ZrTi2N (Cmmm), (041) surface / DFT (r2SCAN) / γ_surf: 2.3 J m⁻²
alpha-gallium(III) arsenate / DFT (r2SCAN) / volume per atom: 14 A^3/atom [measured: volume 13.63 Å³/atom (293 K, diffraction)]